DFT results

TiGeO4 in P2/c
functional: DFT (r2SCAN)
volume per atom: 10.1 Å3/atom

Cs2SrSnI6 in P2_1/c
functional: DFT (r2SCAN)
volume per atom: 46.8 Å3/atom

YAl3N4 in I-42m
functional: DFT (r2SCAN)
volume per atom: 12.1 Å3/atom

Ba3In2Sb4 in Pnma, spin-restricted
functional: DFT (r2SCAN)
volume per atom: 37.6 Å3/atom

AlN3 in C2
functional: DFT (r2SCAN)
volume per atom: 67.1 Å3/atom

In5Si2 in Cmcm
functional: DFT (PBEsol)
volume per atom: 24.2 Å3/atom

Li2AgSnGe in Imma, spin-restricted
functional: DFT (r2SCAN)
volume per atom: 19.0 Å3/atom

Rh2Se3 in R-3c, spin-restricted
functional: r2SCAN+rVV10
volume per atom: 18.8 Å3/atom

PbCu2PtO4 in I4mm
functional: r2SCAN+U
volume per atom: 17.7 Å3/atom

Zr9C in R3m
functional: DFT (r2SCAN)
volume per atom: 21.7 Å3/atom

K2MgSiO4 in C222_1
functional: DFT (r2SCAN)
volume per atom: 15.0 Å3/atom

BaTa2Se4 in Pmm2
functional: r2SCAN+rVV10
volume per atom: 24.7 Å3/atom

Li2O in P-6
functional: DFT (r2SCAN)
volume per atom: 7.7 Å3/atom
experiment: Li2O (Fm-3m): volume 8.22 Å³/atom (diffraction)

Zr3C in P-3m1
functional: DFT (r2SCAN)
volume per atom: 19.0 Å3/atom

CrB-type TaB, spin-restricted
functional: DFT (r2SCAN)
volume per atom: 11.2 Å3/atom
experiment: TaB (Cmcm): volume 11.21 Å³/atom (diffraction)

Cu2SiO3 in P1
functional: DFT (r2SCAN)
volume per atom: 12.6 Å3/atom

MgCoSb6 in P-1
functional: r2SCAN+rVV10
volume per atom: 26.3 Å3/atom

In3C5F5 in P1
functional: r2SCAN+rVV10
volume per atom: 14.2 Å3/atom

Ca2FeRhO6 in P2_1/c
functional: r2SCAN+U
volume per atom: 11.2 Å3/atom

Sb2TeO8 in P-1, spin-restricted
functional: DFT (r2SCAN)
volume per atom: 11.7 Å3/atom

Sc2Be3C3 in P63/mmc
functional: DFT (r2SCAN)
volume per atom: 9.6 Å3/atom

Cd4Nb2O9 in P-3c1
functional: DFT (r2SCAN)
volume per atom: 13.0 Å3/atom

Zn2Fe7O12 in Imm2
functional: r2SCAN+U
volume per atom: 10.8 Å3/atom

CuTi2SbO6 in P31m
functional: DFT (r2SCAN)
volume per atom: 14.1 Å3/atom

Ti2O3(SO4) in C2/m
functional: r2SCAN+rVV10
volume per atom: 11.9 Å3/atom

Fr2AgInCl6 in Fm-3m
functional: HSEsol
volume per atom: 28.5 Å3/atom

CoNiGe in P63/mmc
functional: DFT (r2SCAN)
volume per atom: 11.6 Å3/atom

SrCr3Si in P2_1/m
functional: DFT (r2SCAN)
volume per atom: 19.7 Å3/atom

SnSiO4 in Pnma
functional: r2SCAN+rVV10
volume per atom: 11.8 Å3/atom

β-CuSCN in P6_3mc
functional: DFT (r2SCAN)
volume per atom: 17.0 Å3/atom
experiment: CuSCN (Pbca): volume 16.53 Å³/atom (diffraction)

Ta2O5 in P-3c1
functional: r2SCAN+rVV10
volume per atom: 12.7 Å3/atom
experiment: Ta2O5 (Pmmm): volume 12.73 Å³/atom (diffraction)

Y4O5 in P2, no spin
functional: DFT (r2SCAN)
volume per atom: 16.8 Å3/atom